Computed values

Q: What does MS-B86bl give for Ti2Ag5 (I4/mmm)?
A: The volume per atom is 17.2 Å³ per atom.

Q: What does SevenNet-l3i5 (machine-learned potential) give for B6P2AsSb3 (P3m1)?
A: The volume per atom is 15.0 Å³ per atom.

Task: estimate the PET-MAD-S 1.6 (machine-learned potential) result for AgH2OCl (Pmma) (ε_biax = +1% in the (001) plane).
Answer: volume per atom 14.3 Å³ per atom

Q: What does MACE-MPA-0 (machine-learned potential) give for PbMg4SSe4 (R3m)?
A: The volume per atom is 22.0 Å³ per atom.

Q: What does DFT-PBEsol give for Ti2TaNbCo4Al4 (Cm) (+3% biaxial strain in the (001) plane)?
A: The volume per atom is 14.0 Å³ per atom.

Task: estimate the SevenNet-0 (machine-learned potential) result for W2FeB2 (P4/mbm).
Answer: volume per atom 10.6 Å³ per atom

Task: estimate the DFT (r2SCAN) result for Ti5Al2C3 MAX phase (uniaxial strain ε = -1% along [11-20]).
Answer: volume per atom 13.1 Å³ per atom

Task: estimate the DFT (LDA) result for TiNi2Al5 (P2/m).
Answer: volume per atom 13.6 Å³ per atom

Q: What does DFT (r2SCAN) give for Na2CuF4 (P2_1/c)?
A: The volume per atom is 11.9 Å³ per atom.
In the lab, Na2CuF4 (P21/c) shows a volume of 12.26 Å³/atom (diffraction).

Task: estimate the DFT-PBEsol result for AgGaClBr3 (P1).
Answer: volume per atom 31.2 Å³ per atom

Q: What does HSE06+D3 give for C10H5ClSe3 (P-1)?
A: The volume per atom is 14.9 Å³ per atom.

Q: What does DFT (r2SCAN) give for Pb3ZrHf2O9 (Cm)?
A: The volume per atom is 14.4 Å³ per atom.

Q: What does DFT-PBEsol give for Ba2NiSi3 (P-62m)?
A: The volume per atom is 23.4 Å³ per atom.

Task: estimate the rev-vdW-DF2 result for In2B3N3P2 (R3m).
Answer: volume per atom 11.9 Å³ per atom

Q: What does DFT (r2SCAN) give for Ti2CdBr4 (C2/m)?
A: The volume per atom is 29.1 Å³ per atom.

Task: estimate the SevenNet-l3i5 (machine-learned potential) result for t-lanthanum vanadate (uniaxial strain ε = +2% along [100]).
Answer: volume per atom 15.8 Å³ per atom
Measurements on unstrained LaVO4 (P21/c) find a volume of 13.90 Å³/atom (293 K, diffraction).

Task: estimate the DFT-PBEsol result for TaGeW2Si2 (Amm2).
Answer: volume per atom 14.9 Å³ per atom

Task: estimate the PET-OMat-S (machine-learned potential) result for neptunium diantimonide (NpSb2) (P4/nmm) (remark: not the ground state).
Answer: volume per atom 26.9 Å³ per atom

Q: What does MS2 give for ordered Hf0.5Ti0.5O2 (P-42_1m) (ε_biax = -1.6% in the (001) plane)?
A: The volume per atom is 11.2 Å³ per atom.

Task: estimate the r2SCAN+D3(BJ) result for SnSeO (P3m1).
Answer: volume per atom 18.0 Å³ per atom

Task: estimate the DFT (r2SCAN) result for Ba4RhP (C2/m) (+1.6% biaxial strain in the (001) plane).
Answer: volume per atom 49.3 Å³ per atom

Q: What does PET-MAD-S 1.6 (machine-learned potential) give for SrZn2Sb2 (P-3m1)?
A: The volume per atom is 27.2 Å³ per atom.
When it is measured, the volume is 27.06 Å³/atom (diffraction).

Q: What does DFT (r2SCAN) give for TaPd6Zn (P4/mmm)?
A: The volume per atom is 14.9 Å³ per atom.

Q: What does AM05 give for BaLa2O2 (I4/mmm) (ε_biax = +1% in the (110) plane) (remark: doubtful: it relaxed to a cell whose proportions differ from the given one's by over 8%)?
A: The volume per atom is 32.3 Å³ per atom.

Task: estimate the MACE-MPA-0 (machine-learned potential) result for Pb2SnTi3O9 (P4/mmm) (at p = 2 GPa).
Answer: volume per atom 12.3 Å³ per atom

Task: estimate the DFT-PBEsol result for L10 TiIr (uniaxial strain ε = +0.8% along [110]).
Answer: volume per atom 14.6 Å³ per atom
Measurements on unstrained TiIr (P4/mmm) find a volume of 15.21 Å³/atom (diffraction).

Task: estimate the rev-vdW-DF2 result for As2S2Se (R3m) (ε_biax = +0.5% in the (0001) plane).
Answer: volume per atom 21.4 Å³ per atom

Q: What does DFT-PBEsol give for Cs2RbNbOF5 (I4mm)?
A: The volume per atom is 20.4 Å³ per atom.

Task: estimate the DFT-PBEsol result for Zn3MgO (Pm-3m).
Answer: volume per atom 15.2 Å³ per atom

Q: What does PET-OMat-S (machine-learned potential) give for Ti4HfSiN2 (P-6m2)?
A: The volume per atom is 13.6 Å³ per atom.

Q: What does DFT-PBEsol give for AgTiSnS4 (Imma) (uniaxial strain ε = -2% along [001])?
A: The volume per atom is 20.6 Å³ per atom.

Q: What does GFN1-xTB (tight binding) give for RhCu7 (P-6m2) (at p = 7.5 GPa)?
A: The volume per atom is 14.0 Å³ per atom.